Simulation summary

Calculations on VMgLiO$_4$ [Cmcm] with GGA-PBEsol (remark: of the electrons alone, at long wavelengths) yield a refractive index of 1.91 and a birefringence of 0.0240.

Calculations on scheelite HfGeO$_4$ with r²SCAN+D4 yield a bulk modulus K of 242 GPa. Experimentally, HfGeO4 (I41/a) has a bulk modulus of 242 GPa.

With vdW-DF3-opt2, we obtain for otavite (CdCO$_3$) [R$\bar{3}$c] a second-order elastic constant C$_{33}$ of 100 GPa, a second-order elastic constant C$_{44}$ of 35.0 GPa and a second-order elastic constant C$_{66}$ of 44.6 GPa.

Calculations on L12 LuPt3 [Pm-3m] with GGA-PBEsol yield a length of lattice vector a of 4.027 angstrom. In the lab, LuPt3 (Pm-3m) shows a = 4.027 Å (X-ray powder diffraction).

With optB86b-vdW, we obtain for sphalerite ZnSe a volume per atom of 23.0 Å³ per atom. In experiments on it, the volume is 22.55 Å³/atom (diffraction).

With BLYP, we obtain for TaCl$_4$ [C2/m] a length of lattice vector a of 20.733 angstrom, a b-axis lattice constant of 6.984 angstrom, a lattice constant c of 13.783 angstrom and a β of 131.41 deg. Experimentally, it has a = 11.898, b = 6.775, c = 8.145 Å (diffraction cell quoted from ICSD 402406, on the paper's own axes).

With PBE0, we obtain for stibnite Sb$_2$S$_3$ [Pnma] a maximum phonon frequency at Γ with the non-analytical term correction of 367 cm⁻¹.

With CAM-B3LYP, we obtain for tetragonal scheelite BiVO4 [I41/a] (on the r2SCAN structure) a computed minimum direct band gap of 6.25 eV.